Simulation summary

| Compound | Space group | System | Method | Remark | Result | lab value |
|---|---|---|---|---|---|---|
| Ba2AuIn3 | Cm, no. 8 | - | PET-MAD-S 1.6 (machine-learned potential) | - | heat of formation -0.7 eV/atom | - |
| Al3As2Sb | Pmn21 | - | DFT (PBEsol) | doubtful | ⟨ε_∞⟩ 10.55; mean phonon thermal conductivity κ_ph at a temperature of 300 K 27.08 W/m·K; isotropic average of the lattice thermal conductivity tensor at room temperature in the absence of isotopic disorder 27.34 W/m·K; orientationally averaged refractive index in the long-wavelength limit 3.248 | - |
| La2Al2O2Se3S | Pmc21, no. 26 | - | hybrid DFT (HSE06) | - | calculated lowest direct band-gap energy E_dir 2.498 eV | - |
| VSi2 | Fddd, no. 70 | (100) biaxial strain, ε = -1.5% | hybrid DFT (HSE06) | - | V/N 12 Å^3/atom | unstrained VSi2 (P6422): volume 12.82 Å³/atom (diffraction) |
| AgCuZnTiSe4 | I-4, no. 82 | - | DFT (PBEsol) | - | reciprocal of the direction-averaged inverse hole effective mass 0.827 mₑ | - |
| InAlPSb | Pmm2, no. 25 | at p = 1.5 GPa | hybrid DFT (HSE06) | - | calculated lowest direct band-gap energy E_dir 0.936 eV | - |
| L21 YAg2In | - | - | DFT (r2SCAN) | - | V/N 21 Å^3/atom | volume 20.66 Å³/atom (diffraction) |
| MnFe2Si | Fm-3m, no. 225 | [001] axis strained uniaxially by -1.5% | DFT (r2SCAN) | - | near-Fermi-level density of states (DOS, window half-width ≈ 0.2 eV) 0.708 states/eV per atom; mean Fermi velocity ⟨v_F⟩ 1.724 10⁵ m/s; spin polarisation near the Fermi level 98.71 %; largest single-site spin moment (m_max) 2.800 μB; E(ε) − E(0) -2.485 meV/atom; uniaxial stress (tension positive) 0.642 GPa | - |
| Mg4ZnCdO6 | C2/m, no. 12 | - | MACE-MPA-0 (machine-learned potential) | - | heat of formation -2.3 eV/atom | - |
| LuCoPO | P4/nmm, no. 129 | - | DFT (LDA) | - | calculated band gap E_g 0.0 eV | - |
| Mg2YAg | F-43m, no. 216 | - | DFT (PBEsol) | - | V/N 22 Å^3/atom | - |
| N3SO2F | Cc, no. 9 | at p = 0.5 GPa | rVV10 | - | lowest zone-center optical phonon frequency (negative if imaginary) 52.92 1/cm | - |
| CaNi3Al2 | P6/mmm | - | DFT (r2SCAN) | - | near-Fermi-level density of states (DOS, window half-width ≈ 0.4 eV) 0.431 states/eV per atom | - |
| BaRaPb2F8 | P4/mmm, no. 123 | - | optB88-vdW | doubtful: it includes the strain energy of another functional's geometry | heat of formation -3.3 eV/atom | - |
| Sr2SnO4 | P21/m, no. 11 | fixed Sr2GeO4 cell | DFT (r2SCAN) | - | lowest zone-center optical phonon frequency (negative if imaginary) -114.6 1/cm; ⟨ε_∞⟩ 3.385; orientationally averaged refractive index in the long-wavelength limit 1.840 | - |
| LaRh2In2B | P4/mmm, no. 123 | - | DFT (r2SCAN) | - | near-Fermi-level density of states (DOS, window half-width ≈ 0.2 eV) 0.836 states/eV per atom | - |
| gamma-MgAgSb | - | - | r2SCAN+SOC | - | near-Fermi-level density of states (DOS, window half-width ≈ 0.2 eV) 0.119 states/eV per atom | - |
| Ca2BiSb2 | Immm | +2.4% biaxial strain in the (100) plane, other dimensions held | hybrid DFT (HSE06) | - | calculated band gap E_g 0.0 eV | - |
| CoB | Pnma | +4.5% shear strain between [001] and [010] | PBEsol+DMFT | - | maximum long-time d-shell magnetic moment in the paramagnetic phase 0.000 μB; highest instantaneous on-site magnetic moment of the d electrons 1.405 μB; quasiparticle mass enhancement 1/Z 1.288 | - |
| BaPdTe | I41md, no. 109 | - | DFT (r2SCAN) | - | CBM effective mass 0.15 mₑ | - |
| SrMgO2 | P3121, no. 152 | - | vdW-DF3-opt1 | - | lowest zone-center optical phonon frequency (negative if imaginary) 56.65 1/cm | - |
| Mg4TaNbN6 | C2, no. 5 | - | PET-OMAD-S (machine-learned potential) | - | heat of formation -1.2 eV/atom | - |
| TiNbN | P4/nmm, no. 129 | - | r2SCAN+rVV10 | - | near-Fermi-level density of states (DOS, window half-width ≈ 0.2 eV) 0.408 states/eV per atom | - |
| GeSi7 | Cm | - | hybrid DFT (HSE06) | without LO-TO splitting | highest-frequency Γ mode without LO–TO splitting 519 1/cm | - |